Relaxed structures from a DFT study of Pt on Ba's site in BaTiO3 (R3m)

They can include metastable forms and reference structures, such as a clean host or a free molecule. Learned potentials proposed many of the starting structures, and made any amorphous part.

A periodic cell (Ba11O36PtTi12, charge +6), relaxed in HSE06 with forces of up to 0.15 eV/Å left:
60
Lattice="-5.6797 6.5584 -4.6628 2.8399 8.198 4.6628 5.6797 6.5584 -4.6628" pbc="T T T"
O 0.071 14.497 -7.331
O 2.815 9.811 -6.963
O 1.381 12.118 -6.852
O -1.419 12.131 -6.783
Ti 0.034 12.835 -5.919
Ti -2.696 8.182 -5.791
O 4.529 8.763 -4.727
Ba 2.84 11.453 -4.671
O -1.395 8.883 -4.63
O 0.009 11.374 -4.582
Ba -2.846 11.506 -4.56
O 1.435 13.909 -4.609
O 4.216 13.949 -4.598
O -3.341 6.588 -4.52
O 1.462 8.963 -4.516
O -4.198 9.078 -4.53
O 2.728 16.343 -4.507
Ti 0.101 9.713 -3.591
Ti 2.757 14.702 -3.639
Ti 5.65 10.052 -3.383
Ti 2.675 4.801 -3.148
Ba -0.104 13.119 -2.372
O 1.436 5.73 -2.28
Ba -2.881 8.148 -2.302
Ba 2.91 8.147 -2.286
O 0.01 8.161 -2.274
O -1.501 10.598 -2.289
O 1.404 10.625 -2.266
O 4.215 10.554 -2.308
Ba 5.629 13.147 -2.345
O 0.006 17.922 -2.277
Ba 2.871 17.904 -2.296
O -1.371 5.805 -2.229
O 6.998 10.621 -2.154
O -2.932 12.96 -2.187
O 2.811 12.989 -2.237
O 1.256 15.471 -2.198
O 4.286 15.542 -2.108
Ti 5.722 16.432 -1.411
Ti -2.723 11.383 -1.314
Ti 2.667 11.442 -1.287
Ti -0.15 6.625 -1.218
Pt 0.418 0.926 0.022
Ba -0.03 9.777 -0.039
Ba 5.577 9.756 0.029
O 1.283 12.386 0.036
Ba 2.827 14.65 0.007
O -0.024 4.88 0.119
O 1.445 7.387 0.065
O 2.819 9.854 0.093
O -1.482 12.158 0.079
O 4.586 12.411 0.101
O 7.802 14.168 0.114
O 6.525 14.363 0.081
O 4.194 7.46 0.158
Ti 2.717 8.209 1.049
Ti -0.215 13.013 1.019
O 1.28 9.021 2.272
Ba 2.74 11.501 2.3
O 3.933 9.082 2.826

A periodic cell (Ba11O36PtTi12, charge +6), relaxed in HSE06 with forces of up to 0.13 eV/Å left:
60
Lattice="-5.6797 6.5584 -4.6628 2.8399 8.198 4.6628 5.6797 6.5584 -4.6628" pbc="T T T"
O 0.066 14.462 -7.276
O 2.808 9.814 -6.96
O 1.376 12.124 -6.863
O -1.427 12.113 -6.761
Ti 0.021 12.876 -5.977
Ti -2.651 8.221 -5.726
O 4.521 8.753 -4.695
Ba 2.853 11.477 -4.679
O -1.389 8.898 -4.631
O -4.209 9.089 -4.558
O 0.034 11.352 -4.564
Ba -2.828 11.496 -4.579
O 1.449 13.911 -4.603
O 4.231 13.958 -4.596
O -3.334 6.609 -4.546
O 1.484 8.964 -4.522
O 2.741 16.341 -4.505
Ti 0.166 9.773 -3.577
Ti 2.77 14.725 -3.642
Ti 5.688 10.071 -3.389
Ti 2.644 4.781 -3.174
Ba -0.129 3.327 -2.351
Ba -0.035 13.084 -2.392
O 1.427 5.71 -2.292
Ba 2.919 8.141 -2.31
Ba -2.868 8.165 -2.295
O 0.011 8.151 -2.273
O -1.475 10.596 -2.296
O 1.438 10.615 -2.252
O 4.231 10.555 -2.293
O -2.891 12.958 -2.265
Ba 5.641 13.156 -2.335
O -0.011 17.908 -2.288
Ba 2.869 17.924 -2.315
O -1.381 5.802 -2.238
O 7.016 10.634 -2.158
O 2.836 12.98 -2.218
O 1.241 15.469 -2.179
O 4.279 15.543 -2.116
Ti 5.712 16.428 -1.407
Ti -2.69 11.428 -1.342
Ti 2.753 11.433 -1.282
Ti -0.15 6.648 -1.23
O 1.43 7.367 0.034
Ba 5.606 9.743 0.028
Ba -0.017 9.797 -0.042
Ba 2.833 14.664 0.008
Pt 0.378 0.932 0.074
O -0.021 4.881 0.132
O 4.197 7.459 0.149
O 2.841 9.843 0.125
O -1.48 12.179 0.057
O 1.275 12.402 0.054
O 4.51 12.36 0.103
O 7.657 14.099 0.104
O 6.381 14.402 0.136
Ti 2.706 8.16 1.022
Ti -0.2 13.024 1.012
O 1.275 9.029 2.264
O 3.789 8.973 2.874

A periodic cell (Ba11O36PtTi12, charge +5, net moment 1 μB), relaxed in HSE06:
60
Lattice="-5.6797 6.5584 -4.6628 2.8399 8.198 4.6628 5.6797 6.5584 -4.6628" pbc="T T T"
O 0.145 14.412 -7.263
O 2.883 9.812 -6.945
O 1.401 12.063 -6.872
O -1.426 12.176 -6.884
O 1.411 17.307 -6.831
Ti 0.031 12.885 -6.078
O 2.473 20.381 -4.924
Pt -5.134 7.418 -4.666
O 4.618 8.746 -4.687
Ba 2.83 11.402 -4.676
O 2.778 6.521 -4.571
O -1.383 8.941 -4.642
O -0.025 11.395 -4.571
O 1.449 13.903 -4.62
O 4.206 13.927 -4.586
O 2.742 16.369 -4.589
O -3.276 6.534 -4.542
O 1.42 9.048 -4.538
O -4.15 9.091 -4.538
Ti 0.052 9.805 -3.641
Ti 2.75 14.561 -3.577
Ti 5.646 10.005 -3.475
Ti 2.617 5.071 -3.413
Ba -2.834 8.076 -2.365
Ba 2.896 8.176 -2.366
O 4.282 10.523 -2.353
Ba -0.046 3.305 -2.321
O 1.403 5.716 -2.264
O -1.503 10.632 -2.291
Ba -0.097 13.148 -2.307
O 2.818 13.062 -2.295
Ba 5.581 13.111 -2.312
O 1.294 15.496 -2.262
Ba 2.879 17.9 -2.302
O 0.068 17.955 -2.337
O -1.371 5.779 -2.239
O 0.013 8.138 -2.221
O 1.428 10.674 -2.238
O 4.272 15.576 -2.206
O -3.054 13.249 -1.432
Ti 5.709 16.211 -1.268
Ti 0.127 16.49 -1.257
Ti -0.124 6.612 -1.237
Ti -2.731 11.134 -1.158
Ti 2.64 11.495 -1.206
Ba 2.846 4.946 0.003
Ba -0.017 9.728 0.02
Ba 5.602 9.766 -0.007
O 1.414 12.337 0.005
Ba 2.791 14.734 -0.012
O -0.017 4.86 0.096
O 2.815 9.863 0.055
O -1.358 12.055 0.109
O 4.45 12.285 0.079
O 1.462 7.346 0.161
O 4.157 7.452 0.275
Ti 2.737 8.328 1.031
Ti -0.15 12.893 1.138
O 1.289 8.987 2.315
O 4.021 9.078 2.738

A periodic cell (Ba11O36PtTi12, charge +4), relaxed in HSE06:
60
Lattice="-5.6797 6.5584 -4.6628 2.8399 8.198 4.6628 5.6797 6.5584 -4.6628" pbc="T T T"
O 0.115 14.383 -7.253
O 2.886 9.794 -6.891
O -1.445 12.157 -6.89
O 1.396 12.058 -6.838
O 1.401 17.254 -6.842
Ti -0.006 12.894 -6.07
Ti -2.731 8.303 -5.898
Pt -5.161 7.329 -4.692
O 4.605 8.688 -4.708
O -1.396 8.954 -4.615
O -0.041 11.41 -4.557
Ba 2.828 11.436 -4.648
O 1.48 13.934 -4.597
O 4.231 13.945 -4.575
O 2.742 16.426 -4.577
O -3.285 6.475 -4.511
O 2.69 6.559 -4.524
O -4.174 9.037 -4.525
O 1.406 9.076 -4.527
Ti 0.047 9.819 -3.631
Ti 2.787 14.61 -3.558
Ti 5.652 9.982 -3.468
Ti 2.617 5.115 -3.426
Ba -0.042 3.292 -2.314
O 1.39 5.709 -2.251
Ba -2.858 8.106 -2.338
Ba 2.883 8.196 -2.347
O 4.285 10.5 -2.349
O -1.505 10.647 -2.278
O 2.846 13.068 -2.273
Ba 5.669 13.129 -2.261
Ba -0.092 13.15 -2.299
O 0.049 17.941 -2.306
Ba 2.873 17.912 -2.314
O -1.384 5.791 -2.231
O 0.003 8.145 -2.216
O 1.439 10.686 -2.219
O 1.291 15.502 -2.23
O 4.259 15.585 -2.214
O -2.908 13.19 -1.76
Ti 5.73 16.264 -1.291
Ti -0.126 6.616 -1.235
Ti -2.728 11.238 -1.185
Ti 2.662 11.513 -1.18
O 8.04 13.737 -0.479
Ba 2.827 4.937 0.014
Ba -0.001 9.746 0.018
Ba 5.619 9.765 0.001
O 1.443 12.337 0.031
Ba 2.787 14.756 -0.014
O -0.027 4.835 0.102
O 1.468 7.336 0.14
O 2.832 9.836 0.089
O -1.312 12.055 0.129
O 4.462 12.278 0.083
O 4.18 7.432 0.216
Ti 2.752 8.261 1.058
Ti -0.168 12.944 1.142
O 1.273 9 2.284
O 4.033 9.058 2.744

A periodic cell (Ba11O36PtTi12, charge +3, net moment 1 μB), relaxed in HSE06 with forces of up to 0.13 eV/Å left:
60
Lattice="-5.6797 6.5584 -4.6628 2.8399 8.198 4.6628 5.6797 6.5584 -4.6628" pbc="T T T"
O -2.854 9.822 -6.873
Ba 0.039 9.867 -6.948
O -0.033 14.758 -6.858
O 1.357 12.312 -6.803
Ti -0.02 13.138 -6.027
Ti -2.667 8.321 -5.888
Ti 2.795 8.164 -5.768
Ba 0.042 6.567 -4.662
Ba 0.036 16.408 -4.678
O 2.79 6.544 -4.564
O -1.567 8.932 -4.568
O 1.384 8.991 -4.624
O -0.051 11.379 -4.561
Ba 2.825 11.511 -4.644
O 4.213 13.951 -4.567
O 2.885 16.44 -4.578
O 4.133 9.121 -4.501
O 1.471 14.01 -4.543
Ti 5.523 9.769 -3.612
Ti 2.85 14.693 -3.607
Ti 0.099 9.949 -3.472
Ti -2.742 4.835 -3.431
Ba -2.915 8.167 -2.371
O -2.806 3.281 -2.303
Ba 0.033 3.313 -2.348
O 4.226 5.733 -2.256
O -1.469 5.793 -2.317
Ba 2.82 8.2 -2.328
O 1.373 10.627 -2.323
O -4.151 10.716 -2.253
Ba 0.053 13.107 -2.335
O 2.864 13.106 -2.254
Ba 5.754 13.119 -2.305
O -1.387 15.565 -2.327
O 1.332 5.785 -2.2
O -0.025 8.147 -2.215
O -1.446 10.705 -2.241
O 4.232 10.677 -2.227
O 1.422 15.608 -2.208
O 4.458 15.601 -2.238
O -2.699 13.317 -1.892
Ti -0.002 6.59 -1.283
Ti -2.829 11.358 -1.191
Ti 3.009 11.569 -1.185
Pt -2.352 15.016 -0.806
O 1.125 2.088 -0.069
Ba 2.836 4.926 0.005
Ba 0.024 9.818 -0.009
O 4.215 12.283 0.032
O -0.529 14.512 -0.032
O 0.014 4.764 0.095
O 4.183 7.358 0.099
O 2.801 9.803 0.078
O 7.007 12.29 0.117
O 1.346 12.384 0.085
O 1.411 7.376 0.166
O -1.424 12.21 0.18
Ti 2.838 8.207 0.974
Ti 5.851 13.204 1.091
O 1.698 9.018 2.731

A periodic cell (Ba11O36PtTi12, charge +2), relaxed in HSE06:
60
Lattice="-5.6797 6.5584 -4.6628 2.8399 8.198 4.6628 5.6797 6.5584 -4.6628" pbc="T T T"
Ba 0.029 9.85 -6.97
O -2.848 9.805 -6.852
O 2.897 9.792 -6.888
O -1.446 12.29 -6.903
O 1.369 12.297 -6.858
O -0.019 14.753 -6.851
Ti -0.02 13.124 -6.034
Ti -2.645 8.294 -5.862
Ti 2.8 8.236 -5.814
Ba 0.046 6.548 -4.654
Ba 2.831 11.512 -4.675
Ba 0.032 16.408 -4.673
O -1.542 8.945 -4.559
O 1.374 8.99 -4.611
O -0.04 11.378 -4.569
O 4.223 13.946 -4.557
O 2.849 16.381 -4.588
O 2.786 6.507 -4.54
O 4.118 9.104 -4.461
O 1.47 13.973 -4.547
Ti 5.512 9.771 -3.61
Ti 2.849 14.703 -3.621
Ti 0.107 9.934 -3.482
Ba -0.001 3.341 -2.363
Ba -2.899 8.171 -2.372
Ba 0.044 13.106 -2.352
O -1.431 5.814 -2.282
Ba 2.804 8.182 -2.32
O 1.388 10.632 -2.326
Ba 5.762 13.13 -2.287
O -1.38 15.604 -2.338
O 1.35 5.774 -2.198
O -0.02 8.168 -2.218
O -4.125 10.75 -2.228
O -1.437 10.726 -2.231
O 4.239 10.67 -2.218
O 2.86 13.086 -2.244
O 1.437 15.6 -2.205
O 4.451 15.59 -2.231
O -2.685 13.361 -1.913
Ti -0.05 6.564 -1.313
Ti -2.797 11.391 -1.152
Ti 2.986 11.551 -1.198
Pt -2.33 15.048 -0.809
O 1.1 2.123 -0.063
O -0.447 14.666 -0.074
Ba 2.826 4.924 0.003
Ba 0.011 9.817 -0.012
O 4.212 12.268 0.04
O 0.002 4.773 0.109
O 4.192 7.356 0.093
O 2.785 9.802 0.082
O 7.027 12.274 0.123
O 1.315 12.391 0.074
O 1.428 7.376 0.199
O -1.387 12.145 0.196
Ti 2.842 8.194 0.989
Ti -0.096 13.008 1.071
Ti 5.825 13.193 1.086
O 1.703 9.028 2.761

A periodic cell (Ba11O36PtTi12, charge +1, net moment 1 μB), relaxed in HSE06 with forces of up to 0.11 eV/Å left:
60
Lattice="-5.6797 6.5584 -4.6628 2.8399 8.198 4.6628 5.6797 6.5584 -4.6628" pbc="T T T"
Ba 0.017 9.86 -6.965
O -2.852 9.825 -6.882
O 2.818 9.872 -6.936
O -1.452 12.308 -6.892
O -0.017 14.774 -6.887
O 1.473 17.268 -6.854
O 1.391 12.326 -6.803
Ti -0.023 13.125 -6.062
Ti -2.755 8.314 -5.866
O 2.787 6.541 -4.619
O -3.041 6.583 -4.552
O -1.452 8.994 -4.556
O 4.244 9.07 -4.605
O -0.031 11.382 -4.553
Ba -2.838 11.496 -4.631
Ba 2.862 11.457 -4.649
Ba 0.012 16.367 -4.637
O 2.859 16.424 -4.56
O 1.351 9.028 -4.535
O 1.508 14.009 -4.544
O 4.237 13.984 -4.545
Ti 5.668 9.747 -3.66
Ti 0.05 9.811 -3.575
Ti 2.908 14.704 -3.564
Ti -2.762 4.789 -3.382
Ba 0.222 12.99 -2.512
Ba 2.856 8.182 -2.378
Ba 0.032 3.262 -2.304
O -1.45 5.76 -2.265
Ba -2.876 8.17 -2.334
Ba 5.718 13.084 -2.334
O 1.348 5.782 -2.222
O -0.027 8.157 -2.209
O -1.472 10.73 -2.179
O 1.461 10.657 -2.234
O 4.222 10.682 -2.209
O 2.872 13.103 -2.245
O 1.324 15.613 -2.188
O 4.276 15.617 -2.219
O -2.857 13.235 -2.09
Ti 0.034 6.539 -1.253
Ti -2.853 11.315 -1.15
Ti 2.937 11.453 -1.236
Ti 5.754 16.243 -1.219
Pt -1.801 14.173 -0.772
Ba 0.015 9.833 -0.014
Ba 2.838 14.734 -0.005
O 1.408 2.582 0.11
O -0.034 4.909 0.097
O 1.454 7.393 0.103
O 4.212 7.423 0.145
O 2.843 9.835 0.09
O 4.249 12.311 0.094
O 6.99 12.261 0.114
O 1.304 12.36 0.111
O -1.542 12.414 0.206
Ti 2.836 8.236 1.027
Ti 5.761 13.133 1.031
O 1.314 9.075 2.345
O 4.139 9.097 2.53

A periodic cell (Ba11O36PtTi12), relaxed in HSE06 with forces of up to 0.34 eV/Å left:
60
Lattice="-5.6797 6.5584 -4.6628 2.8399 8.198 4.6628 5.6797 6.5584 -4.6628" pbc="T T T"
Ba -0.015 9.861 -6.975
O 2.813 9.866 -6.903
O -0.027 14.771 -6.881
O 1.47 17.264 -6.85
O -2.861 9.78 -6.847
O 1.383 12.32 -6.802
Ti -0.032 13.125 -6.059
Ti -2.807 8.25 -5.861
Ba 2.852 11.47 -4.653
O 2.777 6.537 -4.61
O 4.243 9.08 -4.597
O -0.029 11.38 -4.569
O 1.511 14.011 -4.562
Ba 0.011 16.378 -4.63
O -1.427 9.008 -4.539
O 1.351 9.025 -4.536
O 4.246 13.995 -4.545
O 2.852 16.411 -4.545
O -2.93 6.612 -4.438
Ti 5.66 9.752 -3.651
Ti 0.012 9.79 -3.599
Ti 2.904 14.768 -3.597
Ti -2.811 4.867 -3.461
Ba 0.268 12.968 -2.554
Ba 2.845 8.188 -2.377
Ba 0.019 3.261 -2.317
Ba -2.882 8.198 -2.321
Ba 5.709 13.107 -2.335
O -1.427 5.755 -2.222
O 1.354 5.779 -2.218
O 4.221 5.752 -2.223
O -0.025 8.165 -2.215
O -1.473 10.741 -2.182
O 1.487 10.651 -2.21
O 4.244 10.669 -2.205
O 2.888 13.076 -2.22
O 1.326 15.588 -2.176
O 4.264 15.623 -2.224
Ti 0.011 6.539 -1.262
Ti 2.934 11.446 -1.251
Ti 5.738 16.323 -1.263
Ti -2.867 11.418 -1.207
Pt -1.683 14.096 -0.805
Ba 2.835 4.927 0.016
Ba 0.017 9.855 -0.028
Ba 2.83 14.728 -0.017
O 1.405 2.572 0.122
O -0.026 4.904 0.108
O 1.458 7.398 0.1
O 4.216 7.411 0.145
O 2.852 9.821 0.112
O 4.256 12.309 0.116
O 6.992 12.257 0.122
O 1.3 12.365 0.127
O -1.516 12.351 0.219
Ti 2.829 8.202 1.047
Ti 5.744 13.163 1.013
O 1.306 9.092 2.342
O 2.749 6.633 2.526
O 4.163 9.069 2.532

A periodic cell (Ba11O36PtTi12, charge +6, net moment 2 μB), relaxed in HSE06 with forces of up to 0.11 eV/Å left:
60
Lattice="-5.6797 6.5584 -4.6628 2.8399 8.198 4.6628 5.6797 6.5584 -4.6628" pbc="T T T"
O 0.046 14.46 -7.292
O 2.803 9.83 -6.918
O 1.358 12.134 -6.846
O 1.336 17.141 -6.846
O -1.436 12.121 -6.75
Ti -0.002 12.953 -6.03
Ti 2.773 8.36 -5.899
Ti -2.706 8.205 -5.771
O 4.479 8.711 -4.755
Ba 2.839 11.518 -4.675
O -3.373 6.594 -4.562
O -1.434 8.877 -4.646
O -4.233 9.079 -4.595
Ba -2.845 11.507 -4.579
O 1.449 13.921 -4.612
O 4.233 13.962 -4.579
O 1.513 8.938 -4.539
O 0.018 11.31 -4.535
O 2.741 16.346 -4.507
Ti 2.76 14.715 -3.651
Ti 0.102 9.831 -3.534
Ti 5.705 10.032 -3.406
Ti 2.632 4.791 -3.182
Ba -0.108 3.316 -2.353
Ba -0.056 13.131 -2.366
O 1.427 5.715 -2.274
Ba -2.865 8.143 -2.323
Ba 2.886 8.146 -2.29
O -1.422 10.539 -2.302
O 1.43 10.619 -2.266
O 4.219 10.561 -2.298
O -2.868 12.868 -2.252
Ba 5.67 13.13 -2.324
O 0.012 17.922 -2.316
Ba 2.834 17.948 -2.304
O -1.38 5.823 -2.213
O 0.03 8.139 -2.248
O 2.837 12.996 -2.219
O 1.26 15.478 -2.196
O 4.403 15.543 -2.117
Ti -2.665 11.38 -1.33
Ti 2.79 11.425 -1.313
Ti -0.141 6.655 -1.215
Pt 0.376 0.899 0.011
Ba 0.007 9.802 -0.008
Ba 5.624 9.768 0.025
Ba 2.812 14.677 0.012
O -0.024 4.858 0.143
O 1.449 7.408 0.118
O 4.241 7.466 0.112
O 2.841 9.856 0.091
O -1.489 12.143 0.063
O 1.235 12.434 0.081
O 4.484 12.367 0.096
O 7.686 14.054 0.082
O 6.41 14.344 0.151
Ti 2.821 8.215 1.041
Ti -0.224 13.044 1.006
O 1.317 8.974 2.338
O 3.782 9.019 2.725

A periodic cell (Ba11O36PtTi12, charge +6), relaxed in DD-RSH-CAM with forces of up to 0.15 eV/Å left:
60
Lattice="-5.6797 6.5584 -4.6628 2.8399 8.198 4.6628 5.6797 6.5584 -4.6628" pbc="T T T"
O 0.08 14.487 -7.316
O -2.832 9.729 -6.905
O 1.378 12.104 -6.871
O -1.43 12.142 -6.784
Ti 0.057 12.825 -5.944
Ti -2.707 8.176 -5.789
O 4.543 8.753 -4.724
Ba 2.85 11.452 -4.68
O -1.382 8.879 -4.629
O 0.007 11.37 -4.61
O 1.42 13.893 -4.632
O 4.202 13.947 -4.599
O -3.337 6.585 -4.527
O 1.462 8.968 -4.53
O -4.198 9.081 -4.511
Ba -2.849 11.525 -4.534
O 2.723 16.315 -4.514
Ti 2.743 14.679 -3.661
Ti 0.09 9.705 -3.61
Ti 5.659 10.045 -3.374
Ti 2.688 4.795 -3.083
Ba -0.119 13.115 -2.392
Ba -2.868 8.141 -2.315
O 0.015 8.159 -2.278
Ba 2.906 8.155 -2.278
O -1.502 10.592 -2.305
O 1.391 10.62 -2.288
O 4.205 10.552 -2.302
Ba 5.621 13.146 -2.345
Ba 2.862 17.88 -2.305
O 5.652 18.015 -2.318
O 1.433 5.732 -2.242
O -1.35 5.81 -2.216
O 6.994 10.608 -2.15
O -2.949 12.934 -2.154
O 2.803 12.985 -2.242
O 1.244 15.473 -2.196
O 4.302 15.548 -2.105
Ti 5.715 16.456 -1.423
Ti -2.723 11.361 -1.317
Ti 2.644 11.419 -1.323
Ti -0.132 6.631 -1.225
Pt 0.442 0.943 0.023
Ba -0.052 9.776 -0.049
Ba 5.567 9.77 0.036
O 1.258 12.39 0.02
Ba 2.832 14.635 0.003
O -0.025 4.87 0.145
O 1.426 7.408 0.076
O 2.789 9.88 0.077
O -1.49 12.142 0.069
O 4.66 12.457 0.132
O 7.835 14.17 0.11
O 6.609 14.331 0.1
O 4.148 7.497 0.201
Ti -0.228 13.001 0.995
Ti 2.691 8.245 1.053
O 1.283 9.034 2.287
Ba 2.736 11.516 2.297
O 3.963 9.124 2.821

A periodic cell (Ba11O36PtTi12, charge +6), relaxed in DD-RSH-CAM with forces of up to 0.12 eV/Å left:
60
Lattice="-5.6797 6.5584 -4.6628 2.8399 8.198 4.6628 5.6797 6.5584 -4.6628" pbc="T T T"
O 0.068 14.455 -7.264
O 2.805 9.813 -6.977
O 1.377 12.109 -6.879
O -1.424 12.107 -6.749
Ti 0.046 12.843 -5.973
Ti -2.65 8.23 -5.717
O 4.528 8.774 -4.678
Ba 2.859 11.466 -4.696
O -3.347 6.612 -4.554
O -1.38 8.896 -4.625
O 0.039 11.353 -4.582
Ba -2.825 11.51 -4.565
O 1.448 13.895 -4.614
O 4.226 13.953 -4.6
O 1.477 8.968 -4.531
O -4.21 9.092 -4.537
O 2.744 16.311 -4.505
Ti 2.779 14.693 -3.659
Ti 0.154 9.754 -3.589
Ti 5.69 10.07 -3.395
Ti 2.653 4.787 -3.14
Ba -0.142 3.347 -2.37
Ba -0.034 13.082 -2.408
O 1.43 5.718 -2.27
Ba 2.939 8.134 -2.324
Ba -2.864 8.158 -2.295
O 0.019 8.159 -2.28
O -1.474 10.598 -2.306
O 1.436 10.609 -2.275
O 4.227 10.565 -2.289
O -2.903 12.947 -2.26
Ba 5.636 13.16 -2.322
O -0.015 17.914 -2.256
Ba 2.875 17.898 -2.317
O -1.354 5.811 -2.22
O 7.014 10.63 -2.158
O 2.832 12.973 -2.223
O 1.226 15.481 -2.167
O 4.305 15.546 -2.114
Ti -2.694 11.424 -1.358
Ti 5.717 16.441 -1.418
Ti 2.745 11.401 -1.315
Ti -0.124 6.654 -1.236
Ba -0.029 9.801 -0.054
O 1.415 7.383 0.033
Ba 5.601 9.743 0.032
O -1.498 12.166 0.045
O 1.244 12.414 0.049
Ba 2.837 14.645 -0.001
Pt 0.38 0.946 0.104
O -0.018 4.881 0.146
O 2.821 9.857 0.1
O 4.546 12.374 0.138
O 7.646 14.11 0.136
O 4.168 7.485 0.175
O 6.386 14.396 0.158
Ti 2.682 8.179 1.009
Ti -0.226 13.021 0.987
O 1.291 9.046 2.265
O 3.816 8.99 2.875

A periodic cell (Ba11O36PtTi12, charge +5, net moment 1 μB), relaxed in DD-RSH-CAM with forces of up to 0.15 eV/Å left:
60
Lattice="-5.6797 6.5584 -4.6628 2.8399 8.198 4.6628 5.6797 6.5584 -4.6628" pbc="T T T"
O 0.158 14.39 -7.252
O 2.883 9.799 -6.952
O 1.408 12.037 -6.889
O -1.425 12.178 -6.888
O 1.421 17.299 -6.826
Ti 0.05 12.865 -6.104
O 2.482 20.36 -4.936
Pt -5.119 7.42 -4.657
O 4.644 8.757 -4.677
Ba 2.833 11.396 -4.685
O 2.779 6.535 -4.563
O -1.382 8.944 -4.643
O -0.027 11.391 -4.586
O 1.452 13.891 -4.623
O 4.2 13.92 -4.585
O 2.75 16.349 -4.597
O -3.281 6.519 -4.534
O -4.144 9.081 -4.52
O 1.41 9.05 -4.541
Ti 0.044 9.807 -3.65
Ti 2.748 14.551 -3.59
Ti 5.654 10.008 -3.481
Ti 2.615 5.094 -3.401
Ba -2.828 8.064 -2.368
Ba 2.899 8.186 -2.37
O 4.292 10.525 -2.358
Ba -0.045 3.316 -2.321
O 1.405 5.734 -2.256
O -1.502 10.628 -2.295
O 2.811 13.058 -2.297
Ba 5.577 13.108 -2.308
Ba -0.108 13.162 -2.315
O 1.287 15.508 -2.263
Ba 2.879 17.882 -2.302
O 0.063 17.965 -2.317
O -1.358 5.78 -2.229
O 0.004 8.138 -2.225
O 1.424 10.678 -2.249
O 4.287 15.573 -2.202
O -3.048 13.231 -1.422
Ti 5.707 16.21 -1.271
Ti 0.125 16.502 -1.258
Ti -0.114 6.618 -1.24
Ti -2.726 11.114 -1.16
Ti 2.62 11.492 -1.216
Ba 2.849 4.965 0.005
Ba -0.026 9.725 0.014
Ba 5.591 9.767 -0.003
O 2.801 9.882 0.046
O 1.401 12.334 -0.002
Ba 2.79 14.732 -0.017
O -0.005 4.859 0.104
O -1.364 12.036 0.108
O 4.468 12.305 0.099
O 1.446 7.37 0.153
O 4.123 7.476 0.32
Ti 2.707 8.351 1.028
Ti -0.158 12.878 1.123
O 1.294 8.987 2.321
O 4.028 9.106 2.765

A periodic cell (Ba11O36PtTi12, charge +4), relaxed in DD-RSH-CAM with forces of up to 0.11 eV/Å left:
60
Lattice="-5.6797 6.5584 -4.6628 2.8399 8.198 4.6628 5.6797 6.5584 -4.6628" pbc="T T T"
O 0.121 14.358 -7.237
O 2.886 9.782 -6.891
O 1.399 12.034 -6.853
O -1.447 12.162 -6.896
O 1.416 17.245 -6.847
Ti 0.011 12.87 -6.094
Ti -2.735 8.317 -5.9
Pt -5.153 7.321 -4.692
O 4.624 8.692 -4.706
Ba 2.833 11.426 -4.652
O -1.398 8.959 -4.617
O -0.047 11.412 -4.571
O 1.49 13.925 -4.591
O 4.226 13.937 -4.57
O 2.751 16.41 -4.585
O -3.289 6.449 -4.506
O 2.691 6.58 -4.525
O -4.161 9.019 -4.518
O 1.388 9.083 -4.525
Ti 0.031 9.826 -3.639
Ti 2.791 14.601 -3.567
Ti 5.665 9.974 -3.482
Ti 2.62 5.143 -3.423
Ba 2.881 8.209 -2.351
O 4.306 10.491 -2.362
Ba -0.041 3.303 -2.319
Ba -2.853 8.097 -2.339
O -1.501 10.648 -2.285
O 2.845 13.063 -2.27
Ba 5.67 13.12 -2.259
Ba -0.106 13.169 -2.308
O 0.04 17.947 -2.288
Ba 2.87 17.896 -2.317
O 1.391 5.73 -2.244
O -1.37 5.792 -2.215
O -0.002 8.146 -2.215
O 1.437 10.693 -2.226
O 1.286 15.516 -2.231
O 4.27 15.582 -2.212
O -2.92 13.17 -1.717
Ti 5.725 16.263 -1.298
Ti -0.116 6.624 -1.234
Ti -2.723 11.224 -1.192
Ti 2.639 11.515 -1.187
O 8.043 13.743 -0.46
Ba 2.83 4.956 0.012
Ba -0.01 9.743 0.015
Ba 5.613 9.766 -0.002
O 1.434 12.335 0.022
Ba 2.787 14.757 -0.017
O -0.008 4.826 0.101
O 1.459 7.354 0.14
O 2.822 9.853 0.082
O -1.32 12.04 0.13
O 4.483 12.298 0.099
O 4.151 7.455 0.253
Ti 2.73 8.288 1.053
Ti -0.178 12.933 1.127
O 1.277 8.998 2.288
O 4.035 9.069 2.757

A periodic cell (Ba11O36PtTi12, charge +3, net moment 1 μB), relaxed in DD-RSH-CAM with forces of up to 0.17 eV/Å left:
60
Lattice="-5.6797 6.5584 -4.6628 2.8399 8.198 4.6628 5.6797 6.5584 -4.6628" pbc="T T T"
O -2.851 9.806 -6.868
Ba 0.034 9.869 -6.936
O -0.046 14.753 -6.868
O 1.343 12.32 -6.808
Ti -0.039 13.136 -6.041
Ti -2.655 8.311 -5.878
Ti 2.802 8.174 -5.765
Ba 0.05 6.567 -4.664
Ba 0.035 16.408 -4.681
O 2.791 6.54 -4.562
O -1.561 8.932 -4.574
O 1.385 8.992 -4.619
O -0.053 11.366 -4.558
Ba 2.814 11.516 -4.649
O 4.217 13.954 -4.564
O 2.887 16.437 -4.576
O 4.118 9.111 -4.505
O 1.477 14.016 -4.54
Ti 5.505 9.758 -3.625
Ti 2.847 14.702 -3.62
Ti 0.098 9.945 -3.476
Ti -2.729 4.86 -3.419
Ba 0.038 3.314 -2.35
Ba -2.919 8.167 -2.381
O -2.813 3.292 -2.303
O 4.216 5.731 -2.266
O -1.467 5.8 -2.313
Ba 2.805 8.2 -2.326
O 1.37 10.622 -2.329
Ba 0.056 13.098 -2.341
O 2.868 13.096 -2.255
Ba 5.762 13.124 -2.301
O -1.377 15.561 -2.32
O 1.317 5.791 -2.194
O -0.026 8.146 -2.211
O -4.146 10.72 -2.247
O -1.449 10.703 -2.237
O 4.228 10.672 -2.233
O 1.426 15.61 -2.207
O 4.473 15.609 -2.228
O -2.679 13.308 -1.877
Ti 0 6.605 -1.276
Ti -2.831 11.348 -1.195
Ti 3.006 11.561 -1.204
Pt -2.332 15.007 -0.803
O 1.104 2.087 -0.075
Ba 2.831 4.923 -0.006
Ba 0.03 9.824 -0.012
O 4.206 12.274 0.017
O -0.493 14.551 -0.037
O 0.005 4.752 0.105
O 4.178 7.361 0.097
O 2.805 9.793 0.083
O 7.006 12.285 0.118
O 1.335 12.397 0.096
O 1.42 7.39 0.174
O -1.436 12.207 0.188
Ti 2.848 8.211 0.985
Ti 5.846 13.195 1.075
O 1.718 9.011 2.745
